Li1 N2 Tc1 [P6_3/mmc] / r²SCAN / mass per unit volume 6.05 g/cc / energy above the convex hull of competing phases 6 meV/atom / cohesive energy per atom 4.94 eV atom⁻¹
Al1 F4 Na1 [P2_1/c] / r²SCAN / optical permittivity ε_opt 1.86 / frequency of the lowest-lying optical mode 60 cm^-1 / highest zone-centre vibrational frequency including the LO shift 824 cm^-1 / inverse effective dielectric constant (1/ε∞ − 1/ε_0) 0.382
Ga2 Zn1 Zr1 [P4/mmm] / PBEsol / product λ⟨ω²⟩ of EPC constant and mean square phonon frequency 94 meV² / ω_log 18.3 meV
Ti2 W1 [I4/mmm] / BEEF-vdW / magnetization M 0.00 μB per atom
F1 O1 Sc1 [P2_1/m] / HSE06, on the structure from r2SCAN / ion-clamped dielectric constant from the HSE06 hybrid functional 3.27
CeThOs4B4 [F222] / r²SCAN / mean atomic volume 15.1 A^3/atom
Sc2RhO2 [I4/mmm] / PBEsol / magnetization M 0.00 μB per atom
Nb1 S2 Sn1 [P6_3/mmc] / r²SCAN / enthalpy of formation -0.98 eV atom⁻¹
K1 Pd1 Rb1 Te2 [Cmc2_1] / PBE / enthalpy of formation -0.78 eV atom⁻¹
K2 P2 Ti1 [Ibam] / r2SCAN+rVV10 with independent particles and HSE06's gap, where absorption reaches 1 per μm / absorption onset (α = 1 μm⁻¹) 1.23 eV
A15 Nb3Sn [Pm-3n], no spin / r²SCAN / mean atomic volume 18.6 A^3/atom [experiment: Nb3Sn (Pm-3n): volume 18.42 Å³/atom (diffraction)]
Rh3 Si2 Y1 [Imma] / r2SCAN+rVV10, from the optical spectrum / intraband plasma energy ħω_p 2.76 eV
As1 Te2 Zr2 [R-3m] / r2SCAN+rVV10 / theoretical Eg 0.00 eV
Lu3 Pb2 Po2 Sc1 [R3m] / r²SCAN / enthalpy of formation -0.82 eV atom⁻¹
B1 Os2 [P6_3/mmc] / r²SCAN / enthalpy of formation -0.12 eV atom⁻¹
Be2 Bi2 O5 [C2/c] / DD-RSH-CAM with spin-orbit coupling / theoretical DD-RSH-CAM minimum direct gap minus fundamental gap 0.34 eV
RhSeCl [P63mc] / r2SCAN+rVV10 / largest principal effective mass of holes 2.56 mₑ / vertical energy spacing from the valence band edge to the next band below 0.34 eV / closest approach in energy of the next band to the lowest conduction band in the vicinity of the CBM 0.06 eV / smallest energy separation to the next band among states near the valence band maximum 0.00 eV / abs(Ec↑ − Ec↓) 0.00 eV / splitting between the spin-up and spin-down valence band maxima 0.00 eV
Br2 Cl1 Cs1 [Pmn2_1] / r2SCAN+rVV10 / enthalpy of formation -1.21 eV atom⁻¹
Au1 Cs2 I6 Lu1 [Fm-3m] / r2SCAN+rVV10 / magnetization M 0.00 μB per atom
B1 Sc2 [R-3m] / r²SCAN / signed spin polarisation of the current (majority +, minority −) 0.0 %
Br3 I1 Ta1 [Immm] / the Bethe-Salpeter equation (on r2SCAN's bands) / first bright exciton's total oscillator strength 0.14 per nm³ / singlet–triplet energy gap ΔEST 392.0 meV / S1 exciton binding energy (BSE) 0.922 eV / energy offset ΔE of the lowest optically bright exciton from the lowest singlet state 798 meV
Ru1 Sc1 Si1 [P-62m] / r2SCAN+rVV10 / mass per unit volume 6.32 g/cc / energy above the convex hull of competing phases -95 meV/atom / cohesive energy per atom 6.22 eV atom⁻¹ / DOS at the Fermi level 0.21 per eV per atom
anatase TiO2 [I41/amd] / r²SCAN / static dielectric constant 47.0 [experiment: static permittivity 31 (anatase)]
Ac1 B6 [P6/mmm] / r²SCAN / spectral width of the transparent region above the lowest plasmon frequency 0.68 eV / width of the photon-energy interval showing hyperbolic behaviour 0.00 eV / C*ab 21 / perceptual lightness L* 44 / redness (a*) -5 / b* value -21
I2 La2 Te1 [R-3m] / HSE06 / theoretical Eg 0.00 eV
Nb1 Se3 [P2_1/m] / r²SCAN / magnetization M 0.00 μB per atom
Au2 Ba1 Ge1 Se4 [P-42_1c] / r2SCAN+rVV10 / largest principal effective mass of holes 2.59 mₑ / vertical energy spacing from the valence band edge to the next band below 0.18 eV / closest approach in energy of the next band to the lowest conduction band in the vicinity of the CBM 0.82 eV / smallest energy separation to the next band among states near the valence band maximum 0.00 eV / highest conduction- or valence-band effective mass m* in any direction 2.59 mₑ
Be1 Li1 Si1 [P4/nmm] / r²SCAN / mean atomic volume 13.6 A^3/atom
Sn2 Th1 [Cmcm] / PBEsol / product λ⟨ω²⟩ of EPC constant and mean square phonon frequency 36 meV² / ω_log 11.1 meV
ordered Sn0.5Ge0.5ClF [P2_1], window: 120 400 / r2SCAN+rVV10 / position of the strongest Raman peak between 120 and 400 cm⁻¹ 245 cm^-1 / absolute Raman efficiency of the dominant line in the 120–400 cm⁻¹ window 362.9 10⁻⁹ per cm and steradian / combined scattering efficiency of all Raman peaks from 120 to 400 cm⁻¹ (longitudinal optical phonons omitted) 979.8 10⁻⁹ per cm and steradian / integrated intensity of the dominant Raman line in the 120 to 400 cm⁻¹ window normalised to the sum over all lines above 50 cm⁻¹ (LO lines excluded) 24 % / highest Γ-point phonon frequency without LO–TO splitting 450 cm^-1
Os1 Te2 [Pa-3] / r²SCAN / magnetization M 0.00 μB per atom
ThTcBN [P4/nmm] / r²SCAN (remark: the magnetic order is undecided) / magnetization M 0.11 μB per atom